DFT results

compound & symmetry & case & method & remark & result & experiment \\
\hline
YLuSi₂O₇ & C2, no. 5 & uniaxial [001] strain of -0.8% & HSE06@PBE & - & theoretical band gap 6.61 eV & - \\
ordered Mg₀.₅Zn₀.₅O & R3̄m, no. 166 & - & HSE06@PBE & - & theoretical smallest direct gap 4.542 eV & Mg0.5Zn0.5O (alloy, P63mc): band gap = 4.5 eV (film) \\
B2 TiZn & - & - & DFT-PBEsol & - & density 6.332 g/cm³; mean distance to the nearest neighbour 2.682 Å; lattice constant a 3.097 Å; mean distance from the Ti site to its 8 nearest neighbours 2.682 Å & a = 3.146 Å (B2 (CsCl type)) \\
Cd3Zn2Se5 & R3m & +1.5% biaxial strain in the (11-20) plane, other dimensions held & DFT-PBEsol & - & mean electron effective mass 0.05 m_e & - \\
ordered Sn₀.₅Ge₀.₅O & Cmc2₁, no. 36 & - & vdW-DF-cx & - & mean electron effective mass 0.32 m_e & - \\
CdAgZn₂ & Fm3̄m, no. 225 & in the MgAgZn₂ lattice & DFT-PBE & - & density of states within about 0.2 eV of the Fermi level 0.180 states/eV per atom; mean Fermi velocity 15.73 10⁵ m/s & - \\
Ga₂NAs & P4̄m2, no. 115 & +2.25% [100]/[001] shear strain & DFT (r2SCAN) & - & energy relative to the unstrained cell 2.026 meV/atom; shear stress 1.734 GPa & - \\
CaLiAs & P-62m & - & MS2 & - & mean electron effective mass 0.32 m_e & - \\
GaAl₂BN₄ & Cm, no. 8 & - & PBE0@PBE & - & theoretical band gap 4.99 eV & - \\
Eu₂ZrTiO₆ & P4/mmm, no. 123 & - & DFT-PBEsol & doubtful & density of states within about 0.2 eV of the Fermi level 0.553 states/eV per atom; spin polarisation near the Fermi level 79.36 % & - \\
K₂NaAsCl₆ & Fm3̄m, no. 225 & under an applied pressure of 2 GPa & r2SCAN+D3(BJ) & - & hole mass (harmonic mean over directions) 2.085 m_e & - \\
Ag₆ZnIn & P4/mmm, no. 123 & - & PET-MAD-S 1.6 (machine-learned potential) & - & volume 17.5 Å³/atom & - \\
In2Ga2Se3Te & P3m1 & -2.4% biaxial strain in the (0001) plane & PBE+D4 & - & theoretical band gap 0.74 eV & - \\
Ba₃ZrHf₂O₉ & P4/mmm, no. 123 & uniaxial [001] strain of -1.5% & PET-MAD-S 1.6+D3(BJ) (machine-learned potential) & - & volume 14.4 Å³/atom & - \\
Cr4MnFeB4 & P4/m & - & SevenNet-l3i5 (machine-learned potential) & - & bulk modulus 301 GPa & - \\
CoNi₂Cu₂ & R3m, no. 160 & under an applied pressure of 5 GPa & DFT-PBEsol & - & lattice constant a 2.448 Å; lattice constant c 30.25 Å; density 9.627 g/cm³; mean distance to the nearest neighbour 2.430 Å; shortest distance from Co to its first shell of neighbours 2.403 Å; longest distance from Co to its first shell of neighbours 2.496 Å & - \\